DFT results

Crystal, Symmetry, System, Functional, Remark, Result, lab value
anti-ThCr2Si2-type BiLa2O2, -, shear strain of +1.12% between the [001] and [100] directions, r²SCAN+D4, -, density of states within about 0.2 eV of the Fermi level 0.152 states/eV per atom, -
Cs2H4Mg, "I4/mmm, tetragonal", ε_biax = -1.2% in the (100) plane, GGA-PBEsol, -, volume 18 Å³/atom, unstrained Cs2H4Mg (Pnma): volume 23.59 Å³/atom (diffraction)
AuInS2, P42/m, -, r²SCAN, -, theoretical smallest direct gap 3.281 eV, -
Ge4RuP4, P1, -3% biaxial strain in the (001) plane, vdW-DF3-opt2, -, "energy relative to the unstrained cell 23.20 meV/atom; mean in-plane stress, positive in tension -6.995 GPa", -
S3SeSi4Zr4, "I4mm, tetragonal", -, PET-OMAD-S (machine-learned potential), -, volume 17 Å³/atom, -
PbPd5, "C2/m, monoclinic", -, GGA-PBEsol, -, theoretical band gap 0.0 eV, -
AlPtRhTi, "I-4m2, tetragonal", -, LDA, -, mean Fermi velocity 2.710 10⁵ m/s, -
Cl6LiNa2Rh, "R3, rhombohedral", -, DD-r²SCANH, -, theoretical band gap 5.6 eV, -
GeLi2PbS4, "I-42m, tetragonal", -, mBEEF, doubtful: it relaxed to a cell whose proportions differ from the given one's by over 8%, formation energy -0.9 eV/atom, -
FeNb3, "C2/m, monoclinic", -, GGA-PBEsol, -, lattice constant a 6.273 Å; lattice constant b 6.270 Å; lattice constant c 3.172 Å; density 8.906 g/cm³; mean distance to the nearest neighbour 2.725 Å; mean distance from Fe to its 8 nearest neighbours 2.726 Å, -
AsMg2Ni4P3, "Amm2, orthorhombic", shear strain of +5.4% between the [100] and [001] directions, rev-vdW-DF2, -, density of states within about 0.2 eV of the Fermi level 0.436 states/eV per atom, -
CdKSb, "P63/mmc, hexagonal", -, PET-OMat-S (machine-learned potential), without LO-TO splitting, highest zone-center phonon frequency 157 cm-1, -